cadmium beryllium telluride (CdBe3Te4) (Pmm2)
functional: v2-sregTM
remark: doubtful
average electron effective mass: 0.47 m0

AlIn3P3Sb (Pmm2)
functional: HSE12+SOC
volume per atom: 26.2 Å³ per atom

half-Heusler AsIrTi, P = 2 GPa
functional: HSE06 hybrid DFT
lattice parameter a: 5.857 Å
mass density: 10.41 g/cm³
average nearest-neighbor distance ⟨dNN⟩: 2.536 Å
shortest Ir–neighbor distance in the first coordination shell: 2.536 Å
longest Ir bond length in the first coordination shell: 2.536 Å
relative volume variation: -1.001 %

ZrTe (P-6m2)
functional: HISS
electronic density of states near the Fermi level (within about 0.2 eV): 0.092 states/eV per atom

BGa2P3 (P3m1)
functional: PET-OMat-S (machine-learned potential)
lowest optical phonon frequency at Γ (imaginary shown as negative): 74.12 cm⁻¹
lattice thermal conductivity at 300 K, averaged over x, y and z: 24.98 W/mK
300 K lattice thermal conductivity (LTC) transverse to the c axis: 24.41 W/mK
c-axis κ_lat at 300 K: 26.12 W/mK
isotropic average of the lattice thermal conductivity tensor at 300 K in the absence of isotopic disorder: 26.08 W/mK

KInSe2 (P-3m1)
functional: r2SCAN meta-GGA
volume per atom: 27.4 Å³ per atom
observed: KInSe2 (C2/c): volume = 31.17 Å³/atom (diffraction)

KAsF4 (C2), +1.5% biaxial strain in the (001) plane, other dimensions held
functional: GW (G0W0@r²SCAN)
computed band-gap energy: 8.46 eV

Ag2GeS2Te (Cmc21)
functional: DFT (PBEsol)
remark: without LO-TO splitting
top zone-centre optical mode: 384 cm⁻¹

palladium barium arsenide (PdBaAs) (P-6m2), constrained to the LiBaAs lattice
functional: DFT-LDA
electronic density of states near the Fermi level (within about 0.2 eV): 0.776 states/eV per atom
Fermi-surface average of vF: 3.532 10⁵ m/s
polycrystalline shear modulus in the Voigt-Reuss-Hill approximation: 26.16 GPa
VRH Young's modulus: 68.47 GPa
C11: 104.2 GPa
C12: 51.31 GPa

barium platinum copper antimonide (Ba2PtCuSb2) (P-6m2)
functional: DFT (PBEsol)
remark: without LO-TO splitting
top zone-centre optical mode: 189 cm⁻¹

Zr-Co-Ni-Zn compound ZrCoNiZn (F-43m), -0.5% [111] uniaxial strain
functional: r2SCAN meta-GGA
lattice parameter a: 6.014 Å
mass density: 8.376 g/cm³
average nearest-neighbor distance ⟨dNN⟩: 2.591 Å
shortest Zn–neighbor distance in the first coordination shell: 2.588 Å
longest Zn bond length in the first coordination shell: 2.609 Å
average lateral strain: 0.147 %

Al3AsIn3N4Sb (Cm)
functional: r2SCAN meta-GGA
average distance from As to its 4 nearest neighbors: 2.611 Å
average distance from N to its 4 nearest neighbors: 2.057 Å